hybrid DFT (HSE06) predicts that Pb4MgS5 (R-3m, rhombohedral) has a volume per atom of 25 A^3/atom.
DFT-LDA gives AsSeCl (P3m1) a volume per atom of 23 A^3/atom.
DFT (r2SCAN) gives MgZnO2 (I41/amd, tetragonal) (pressure: 7.5 GPa) a volume per atom of 9 A^3/atom.
hybrid DFT (HSE06) gives La2Ga2AlAs5 (I-4m2, tetragonal) a volume per atom of 29 A^3/atom.
DFT (r2SCAN) predicts that Al2TeSe4 (I4/m, tetragonal) (pressure: 1 GPa) has a volume per atom of 26 A^3/atom.
DFT-LDA predicts that Ti4Si3GeSe4 (I-42m, tetragonal) has a volume per atom of 16 A^3/atom.
Stillinger-Weber (force field) gives Zn5S2Se3 (Imm2, orthorhombic) (uniaxial strain ε = +1.2% along [010]) a volume per atom of 22 A^3/atom.
mBEEF gives Ti6RhTe2 (P-62m, hexagonal) a volume per atom of 18 A^3/atom.
hybrid DFT (HSE06) predicts that Sr2Fe2OS2Cl2 (I4/mmm, tetragonal) (uniaxial strain ε = -1% along [001]) has a volume per atom of 19 A^3/atom.
DFT (PBEsol) gives W2TiSi2C5 (R3m, rhombohedral) a volume per atom of 12 A^3/atom.
DFT (r2SCAN) predicts that HgMgSe2 (Pmc21, orthorhombic) has a volume per atom of 28 A^3/atom.
DFT (r2SCAN) predicts that Pb2VO4 (I4/mmm, tetragonal) has a volume per atom of 14 A^3/atom.
GFN1-xTB (tight binding) predicts that CuPt-ordered Ga2PAs (R3m) (-0.5% biaxial strain in the (0001) plane) has a volume per atom of 23 A^3/atom.
rev-vdW-DF2 gives ScClI2 (C2/m, monoclinic) a volume per atom of 36 A^3/atom.
DFT (PBEsol) predicts that VRh2Cu (Ama2, orthorhombic) has a volume per atom of 13 A^3/atom.
DFT (r2SCAN) gives Rb2NaInF6 (I4/m, tetragonal) (biaxially strained by +2.4% in the (110) plane) (remark: doubtful) a volume per atom of 17 A^3/atom.
DFT (PBEsol) gives Mn3Pd (Pm-3m) a volume per atom of 11 A^3/atom.
hybrid DFT (HSE06) predicts that Co4GeSi (P4/mmm, tetragonal) (remark: doubtful) has a volume per atom of 13 A^3/atom.
PET-OMAD-S (machine-learned potential) predicts that Au2As (Fm-3m) has a volume per atom of 20 A^3/atom.
HSE06+D3(BJ) gives 4Hb-TaS2 (biaxially strained by +0.5% in the (0001) plane) a volume per atom of 18 A^3/atom. When unstrained TaS2 (Fmm2) is measured, the volume is 35.06 Å³/atom (diffraction).
PET-MAD-S 1.6 (machine-learned potential) predicts that Cs2CdCl3I (I4mm) has a volume per atom of 37 A^3/atom.
DFT (PBEsol) gives AgAlSe2 (P3m1, trigonal) (uniaxial strain ε = +0.75% along [1-100]) a volume per atom of 21 A^3/atom. In experiments on unstrained AgAlSe2 (I-42d), the volume is 23.83 Å³/atom (diffraction).
r2SCAN+rVV10 gives GeSb2Te4 (R3m, rhombohedral) a volume per atom of 32 A^3/atom.
DFT (PBEsol) gives Fr3CsBr4Cl4 (Amm2, orthorhombic) a volume per atom of 41 A^3/atom.